{"compound": "Fe₈GaP₄", "space_group": "I4/m, #87", "method": "DFT-r2SCAN", "D(E) averaged from about 0.4 eV below to about 0.4 eV above EF [states/eV per atom]": 0.669, "spin polarization around the Fermi energy [%]": -15.51, "maximum local spin moment [μ_B]": 2.541}
{"compound": "Al2NbVO8", "space_group": "Pmma", "system": "+1.2% biaxial strain in the (001) plane", "method": "DFT-HSE06", "lattice constant a [Å]": 5.874, "b [Å]": 5.861, "length of lattice vector c [Å]": 8.026, "ρ [g/cm3]": 3.916, "average nearest-neighbor distance [Å]": 1.746, "shortest O–X distance (X in the first shell) [Å]": 1.705}
{"compound": "Y₃CoScS₇", "space_group": "P6₃, #173", "method": "DFT-PBEsol", "total magnetic moment per atom [μB/atom]": 0.1}
{"compound": "MnFeGe", "space_group": "P6₃/mmc, #194", "system": "at a pressure of 3 GPa", "method": "MACE-MPA-0 (machine-learned potential)", "atomic volume [Å3/atom]": 12}
{"compound": "perovskite KTO", "expt.": "band gap = 3.5 eV (powder, diffuse reflectance)", "method": "DD-RSH-CAM", "computed bandgap [eV]": 4.3}
{"compound": "SrCuO2", "space_group": "P4/mmm", "system": "on the lattice of SrAgO2", "method": "LAK", "D(E) averaged from about 0.2 eV below to about 0.2 eV above EF [states/eV per atom]": 0.239, "mean Fermi speed [10⁵ m/s]": 5.538}
{"compound": "CoAgAl", "space_group": "P3m1, #156", "method": "DFT-HSE06", "D(E) averaged from about 0.2 eV below to about 0.2 eV above EF [states/eV per atom]": 0.249, "spin polarization around the Fermi energy [%]": 10.63, "maximum local spin moment [μ_B]": 2.368}
{"compound": "Pb₅SnS₅Se", "space_group": "Pm, #6", "method": "r²SCANh", "computed bandgap [eV]": 0.6}
{"compound": "SiO2", "space_group": "P-3m1", "expt.": "SiO2 (P3121): volume = 12.58 Å³/atom (diffraction)", "method": "HSE06+D3(BJ)", "atomic volume [Å3/atom]": 9}
{"compound": "TaCrW2C3", "space_group": "R3m", "system": "at 6 GPa", "method": "PBEsol+DMFT", "maximum long-time d-shell magnetic moment in the paramagnetic phase [μ_B]": 0.245, "maximum short-time (τ = 0) d-shell moment [μ_B]": 1.911, "mass enhancement m*/m": 1.118}
{"compound": "Nb3AlN2", "space_group": "P63/mmc", "system": "-3% biaxial strain in the (0001) plane", "method": "DFT-HSE06", "atomic volume [Å3/atom]": 13}
{"compound": "Fe3PtNi2", "space_group": "Cmmm", "method": "AM05", "total magnetic moment per atom [μB/atom]": 1.6}
{"compound": "InGa₃Sb₃As", "space_group": "R3m, #160", "system": "uniaxially strained by -1% along [11-20]", "method": "DFT-HSE06", "computed min. direct gap [eV]": 0.526}
{"compound": "V8Zn", "space_group": "I4/mmm", "system": "+1% uniaxial strain along [100], other dimensions held", "method": "DFT-PBEsol", "remark": "doubtful: the average over energy may be far from the value at the Fermi level itself, and can even change the other way", "D(E) averaged from about 0.2 eV below to about 0.2 eV above EF [states/eV per atom]": 1.229}
{"compound": "ZrTa2Fe3", "space_group": "P4/mmm", "system": "spins ferromagnetic", "method": "DFT-PBEsol", "lattice constant a [Å]": 3.049, "length of lattice vector c [Å]": 9.329, "ρ [g/cm3]": 11.89, "average nearest-neighbor distance [Å]": 2.620}
{"compound": "Bi₅SbS₄Te₅", "space_group": "P3m1, #156", "system": "under biaxial strain of -1% in the (0001) plane", "method": "rev-vdW-DF2", "computed min. direct gap [eV]": 0.167}
{"compound": "CoAu2CuGe2", "space_group": "Immm", "method": "PET-OMat-S (machine-learned potential)", "maximum zone-centre vibrational frequency of the computational cell [cm⁻¹]": 202.7}
{"compound": "IrPt₄Ag₃", "space_group": "P3m1, #156", "method": "DFT-r2SCAN", "remark": "doubtful", "maximum local spin moment [μ_B]": 0.622}
{"compound": "LiMnAs", "space_group": "P4/nmm, #129", "system": "under biaxial strain of +1% in the (100) plane", "method": "DFT (LDA)", "total magnetic moment per atom [μB/atom]": 0.0}
{"compound": "Pb₂SnS₂Te", "space_group": "P-3m1, #164", "method": "DFT-HSE06", "computed bandgap [eV]": 0.6}
{"compound": "CsLuCl₂Br₂", "space_group": "R3m, #160", "system": "at a pressure of 1.5 GPa", "method": "DFT-PBEsol", "computed bandgap [eV]": 4.2}
{"compound": "Ta₇Co", "space_group": "Im-3m, #229", "system": "lattice parameters set to V₇Co values", "method": "DFT-HSE06", "computed bandgap [eV]": 0.0}
{"compound": "Ni₃AuIn₂", "space_group": "P6/mmm, #191", "system": "under biaxial strain of -2.4% in the (0001) plane", "method": "DFT-r2SCAN", "atomic volume [Å3/atom]": 16}
{"compound": "SnSSe", "space_group": "P2", "method": "r²SCAN+D3(BJ)", "ρ [g/cm3]": 4.494, "average nearest-neighbor distance [Å]": 2.461, "lattice constant a [Å]": 3.765, "b [Å]": 5.813, "length of lattice vector c [Å]": 3.879, "conventional unit-cell parameter β [deg]": 90.02}